Computed values

trigonal AsClMg2 (space group P3m1, #156)
functional: r2SCAN+D3(BJ)
bulk modulus B_0: 50 GPa

monoclinic Cu3MgO4 (space group Pm, #6)
functional: SevenNet-l3i5 (machine-learned potential)
bulk modulus B_0: 89 GPa

AlB2-type tantalum diboride, in the MoB2 lattice
functional: PET-OMat-S (machine-learned potential)
bulk modulus B_0: 308 GPa
observed: TaB2 (AlB2-type hexagonal, P6/mmm): bulk modulus 336.3 GPa (powder, equation of state from high-pressure X-ray diffraction)

CsCl-type IrGa (space group Pm-3m)
functional: DFT (PBEsol)
remark: doubtful: differences from other cells or methods may come from unequal k-meshes, smearings or other settings
bulk modulus B_0: 250 GPa

ZnF2 (space group Pbcn)
functional: r2SCAN+D4
bulk modulus B_0: 112 GPa
observed: ZnF2 (P42/mnm): bulk modulus 105.2 GPa (adiabatic)

NbSi5C6 (space group P3m1)
functional: SevenNet-0 (machine-learned potential)
bulk modulus B_0: 204 GPa

skutterudite rhodium triantimonide
functional: PET-OMAD-S (machine-learned potential)
bulk modulus B_0: 89 GPa
observed: bulk modulus 95 GPa (skutterudite, powder, 298 K, Birch fit below 10 GPa, B0' fixed at 6, high-pressure XRD)

MnRh2Ti (space group Fm-3m)
functional: PET-OMat-S (machine-learned potential)
bulk modulus B_0: 169 GPa

rhombohedral ordered AgCl0.5Br0.5 (space group R-3m, #166)
functional: DFT (PBEsol)
bulk modulus B_0: 54 GPa

tetragonal Se3Sn2TeZn2 (space group P4/mmm, #123)
functional: PET-OMAD-S (machine-learned potential)
bulk modulus B_0: 60 GPa

NaLiTa2O6 (space group R3)
functional: SevenNet-l3i5 (machine-learned potential)
bulk modulus B_0: 81 GPa

Se (space group Pm-3m), started as Pm-3m
functional: PBE+D3(BJ)
bulk modulus B_0: 79 GPa
observed: Se (phase not stated): bulk modulus 9.1 GPa (measurement temperature between 1 and 300 K)

trigonal AlAs2Ga2Sb (space group P3m1, #156)
functional: DFT-LDA
bulk modulus B_0: 66 GPa

Al2PAs (space group P-4m2)
functional: DFT (PBE)
bulk modulus B_0: 74 GPa

cubic Na3PSe4 (space group I-43m)
functional: r2SCAN meta-GGA
bulk modulus B_0: 23 GPa

PtGeAs (space group F-43m)
functional: MACE-MPA-0 (machine-learned potential)
bulk modulus B_0: 120 GPa

TiW2CN2 (space group P-6m2)
functional: PET-OMat-S (machine-learned potential)
bulk modulus B_0: 332 GPa

zinc blende indium monoantimonide
functional: DFT (PBEsol)
bulk modulus B_0: 43 GPa
observed: bulk modulus 47 GPa (zincblende)

In2PAs (space group P-4m2)
functional: PBE+D4
bulk modulus B_0: 60 GPa

skutterudite iron triantimonide, in the RhSb3 lattice
functional: DFT (PBEsol)
bulk modulus B_0: 66 GPa
observed: FeSb3 (skutterudite (CoAs3 type), Im-3): bulk modulus 86 GPa (powder, high-pressure XRD)

trigonal lanthanum(III) oxide (La2O3) (space group P-3m1, #164), in the Gd2O3 lattice
functional: CHGNet 0.3.0 (machine-learned potential)
bulk modulus B_0: 193 GPa
observed: La2O3 (P-3m1): bulk modulus 113 GPa (powder, high-pressure equation of state)

hexagonal LaLi2 (space group P6/mmm, #191)
functional: DFT (PBE)
bulk modulus B_0: 21 GPa

rhombohedral Ag3BSe3 (space group R-3c, #167)
functional: SevenNet-0 (machine-learned potential)
remark: doubtful: it relaxed to a cell whose proportions differ from the given one's by over 8%
bulk modulus B_0: 38 GPa

orthorhombic Co7Ni (space group Pmm2, #25)
functional: PET-OMat-S (machine-learned potential)
bulk modulus B_0: 155 GPa

TaW3Si8 (space group Pmmm)
functional: SevenNet-l3i5 (machine-learned potential)
bulk modulus B_0: 213 GPa

orthorhombic CoFe3Ni4Pd4 (space group Pmm2, #25)
functional: EAM (force field)
bulk modulus B_0: 156 GPa

tetragonal plumbous oxide (PbO) (space group P4/nmm, #129)
functional: rVV10
bulk modulus B_0: 32 GPa
observed: bulk modulus 23.1 GPa (powder, high-pressure X-ray diffraction)

wurtzite gallium(III) antimonide (space group P63mc, #186)
functional: DFT (PBE)
bulk modulus B_0: 46 GPa
observed: GaSb (zincblende, F-43m): bulk modulus 57 GPa

cubic OSb (space group Pm-3m, #221)
functional: r2SCAN meta-GGA
bulk modulus B_0: 116 GPa

tetragonal NiSi2Ti (space group P4/mmm, #123)
functional: DFT (PBEsol)
bulk modulus B_0: 171 GPa

cubic stannic sulfide (SnS2) (space group Pa-3, #205)
functional: PET-OMat-S (machine-learned potential)
bulk modulus B_0: 71 GPa
observed: SnS2 (P-3m1): bulk modulus 27.9 GPa

2H-indium monoarsenide
functional: GFN1-xTB (tight binding)
bulk modulus B_0: 53 GPa
observed: InAs (F-43m): bulk modulus 58 GPa (300 K)